| crystal | symmetry | functional | mean atomic volume [A^3/atom] | experimental value |
|---|---|---|---|---|
| ordered ScSe$_{0.5}$S$_{0.5}$ | P6$_{3}$/mmc | DFT-PBEsol | 18.2 | - |
| NiNb$_{2}$O$_{6}$ | C2/m | PET-OMat-S (machine-learned potential) | 12.7 | NiNb2O6 (Pbcn): volume = 11.16 Å³/atom (diffraction) |
| N | P$\bar{1}$ | BEEF-vdW | 21.5 | - |
| TaNbW$_{2}$C$_{3}$ | R3m | hybrid DFT (HSE06) | 11.7 | - |